| Crystal | Symmetry | Case | Method | Remark | Result | experiment |
|---|---|---|---|---|---|---|
| ordered Mg0.2Zn0.8Se0.6Te0.4 | R3m, no. 160 | - | DFT (r2SCAN) | - | hole mass (harmonic mean over directions) 0.300 m_e | - |
| ordered Zn0.5Hg0.5S0.25Se0.25Te0.5 | Cmm2, no. 35 | - | Stillinger-Weber (force field) | - | bulk modulus 62 GPa | - |
| LuS4Sc2 | C2/m, no. 12 | - | hybrid DFT (HSE06) | - | density of states within about 0.4 eV of the Fermi level 0.242 states/eV per atom; energy of mixing from Sc3S4 and Lu3S4 in the C2/m structure 0.338 meV/atom | - |
| chalcopyrite CuGaS2 | - | - | DFT (r2SCAN) | - | density 4.406 g/cm³; mean distance to the nearest neighbour 2.295 Å; lattice constant a 5.321 Å; lattice constant c 10.51 Å; mean distance from Ga to its 4 nearest neighbours 2.294 Å | density = 4.35 g/cm³ (chalcopyrite), a = 5.35 Å (chalcopyrite, 300 K) |
| L12 LaSn3 | - | - | DFT (r2SCAN) | doubtful | phonon-limited resistivity at 300 K 26.8 μΩ cm | resistivity = 19.5 μΩ cm (AuCu3 type, single crystal, 300 K, four-probe dc) |
| AgLa2Pt4Zn3 | C222, no. 21 | - | PET-MAD-S 1.6 (machine-learned potential) | - | shear modulus (Hill average) 23.38 GPa; Young's modulus (Hill average) 65.59 GPa; highest zone-centre vibration of the computed cell 196.3 cm⁻¹; energy of mixing from LaPt2Zn2 and LaPt2Ag2 in the I4/mmm structure 11.6 meV/atom; Poisson's ratio (Hill average) 0.403; longitudinal speed of sound in a polycrystal 3.538 km/s | - |
| ZrHfN2 | Pmma | - | DFT (LDA) | - | density of states within about 0.2 eV of the Fermi level 0.272 states/eV per atom | - |
| AuBaMg2Si | I4mm, no. 107 | lattice parameters set to BaAuIn2Si values | HSEsol | - | theoretical band gap 0.00 eV | - |
| PtV | P4/nmm, no. 129 | - | DFT (r2SCAN) | - | volume 14.4 Å³ per atom | PtV (P4/mmm): volume = 14.08 Å³/atom (diffraction) |
| Al2C2Nb3Zr | P3m1, no. 156 | - | DFT (LDA) | - | density of states within about 0.2 eV of the Fermi level 0.399 states/eV per atom | - |
| chalcopyrite CuGaSe2 | - | - | DFT-PBEsol | - | shear modulus (Hill average) 30.76 GPa; Young's modulus (Hill average) 80.58 GPa; elastic constant C11 96.45 GPa; elastic constant C12 57.97 GPa; elastic constant C13 57.92 GPa; elastic constant C33 95.69 GPa | - |
| ordered Lu2Se2.5S0.5 | P-1, no. 2 | lattice parameters set to Y4Se5S values | DFT (r2SCAN) | - | theoretical smallest direct gap 2.116 eV | - |
| MoN2RuV2 | C2, no. 5 | - | DFT (r2SCAN) | - | density of states within about 0.4 eV of the Fermi level 0.602 states/eV per atom; highest zone-centre vibration of the computed cell 712.6 cm⁻¹ | - |
| Pd3Pt | Pmm2, no. 25 | - | HSE12s | doubtful | theoretical band gap 0.00 eV | - |
| Li2Ta3 | I4/mmm, no. 139 | lattice parameters set to Ta3Cu2 values | DFT-PBEsol | - | density of states within about 0.2 eV of the Fermi level 0.613 states/eV per atom | - |
| AsLi2Rb | Fm-3m, no. 225 | - | revPBE0 | - | volume 22.2 Å³ per atom | - |
| GaIrPdZn | F-43m, no. 216 | - | DFT (r2SCAN) | - | formation energy -0.49 eV per atom | - |
| MnPt4Ta2V | Cmmm, no. 65 | - | OFR2 | doubtful: it includes the strain energy of another functional's geometry | energy of mixing from TaMnPt2 and TaVPt2 in the I4/mmm structure 11.79 meV/atom | - |
| MgPd2Ga | P63/mmc | - | hybrid DFT (HSE06) | - | theoretical band gap 0.00 eV | - |
| Al4Mo2Sc | I4/mmm, no. 139 | - | DFT-PBEsol | - | volume 16.3 Å³ per atom | - |
| NZr4 | Pm-3m, no. 221 | - | PET-OMAD-S (machine-learned potential) | - | formation energy -0.82 eV per atom | - |
| CdKNaSe2 | I-4m2, no. 119 | - | hybrid DFT (HSE06) | doubtful: it includes the strain energy of another functional's geometry | formation energy -1.03 eV per atom | - |
| AuMg4Tl | I422, no. 97 | - | PET-OMat-S (machine-learned potential) | - | volume 22.6 Å³ per atom | - |
| rhombohedral AlLaO3 | - | ε_biax = -1.5% in the (0001) plane | r2SCAN+D3(BJ)-ATM | - | static dielectric constant 25.2 | unstrained AlLaO3 (perovskite, R-3c): static permittivity = 23 |